Computed values

BiTe (P-3m1); PBEsol; average volume per atom 34 A^3/atom [experiment: volume 33.89 Å³/atom (diffraction)]
laurionite-type Pb(OH)Br; r2SCAN; average volume per atom 19 A^3/atom
CsCuCdI6 (P2); r2SCAN+rVV10; average volume per atom 42 A^3/atom
monoclinic HgI4 (C2/c), NSP calculation; r2SCAN+rVV10; average volume per atom 42 A^3/atom
CrVO4-type InPO4; r2SCAN+rVV10; average volume per atom 12 A^3/atom [experiment: volume 11.75 Å³/atom (diffraction)]
hexagonal KSrP (P-62m); r2SCAN+rVV10; average volume per atom 31 A^3/atom
orthorhombic TiO2 (Pnma); r2SCAN; average volume per atom 10 A^3/atom [experiment: volume 11.43 Å³/atom (diffraction)]
cotunnite-type SrCl2 (Pnma); r2SCAN+rVV10; average volume per atom 25 A^3/atom [experiment: SrCl2 (Fm-3m): volume 28.23 Å³/atom (diffraction)]
monoclinic Cs2PoO3 (P21/c); r2SCAN; average volume per atom 25 A^3/atom
TlLu(SO4)2 (P-3); r2SCAN+rVV10; average volume per atom 15 A^3/atom
Ra2LuBiO6 (Fm-3m); HSE06; average volume per atom 16 A^3/atom
hexagonal SrBi (P63/mmc); PBE; average volume per atom 40 A^3/atom
tetragonal Sr2MoO5 (P4mm); r2SCAN; average volume per atom 16 A^3/atom
triclinic TlAl2AsSe6 (P1); r2SCAN+rVV10; average volume per atom 27 A^3/atom
monoclinic NaBiTi2O6 (Pc); r2SCAN; average volume per atom 12 A^3/atom
hexagonal BaMg3In2 (P6/mmm); r2SCAN; average volume per atom 29 A^3/atom